Simulation summary

Crystal	Space group	System	Theory	Remark	Volume per atom [Å^3/atom]	measured
InSc₅N₆	P2/m	-1% axial strain in the [010] direction	DFT-PBE	-	12	-
Pd4GeSi	C2/m	at 6 GPa	CHGNet 0.3.0 (machine-learned potential)	doubtful	16	-
Ba4BiSb	I4mm	-3% biaxial strain in the (001) plane	AM05	-	41	-
MoN	P63/mmc	-0.8% biaxial strain in the (0001) plane	DFT-PBEsol	-	10	unstrained MoN (P63mc): volume = 10.01 Å³/atom (diffraction)
MnPt2CoB2	Cm	-	PET-OMat-S (machine-learned potential)	-	11	-
ordered Al₀.₅In₀.₅N	C2/m	-	DFT-PBEsol	-	11	-
Ti₂TaBa₃O₉	P4/mmm	+2% axial strain in the [110] direction	DFT-PBE	-	14	-
corundum-type In₂O₃	R-3c	-	DFT-PBEsol	-	13	volume = 12.61 Å³/atom (diffraction)
TaP	P-6m2	at p = 10 GPa	r2SCAN+rVV10	-	15	-
FeB-type TiSi	Pnma	-0.5% uniaxial strain along [010]	DFT-PBEsol	-	14	-
CdNiCs₆O₂	P-6m2	-1.5% (10-10) biaxial strain	MACE-MPA-0 (machine-learned potential)	-	48	-
ordered MgS₀.₅Se₀.₅	P3m1	-	DFT-PBEsol	-	24	-
ordered Sn₀.₂Si₀.₃Ge₀.₅	Imm2	-2% (001) biaxial strain	GFN1-xTB (tight binding)	-	24	-
ordered In₀.₂₅Ga₀.₂₅Al₀.₅N	Cm	+2.4% axial strain in the [010] direction	SevenNet-l3i5 (machine-learned potential)	-	12	-
Fe₄Mn₃TmO₁₂	Immm	-	PBE+U	-	11	-
ordered Mg₀.₅Cd₀.₅PbO₂	P4mm	at p = 6 GPa	rev-vdW-DF2	-	15	-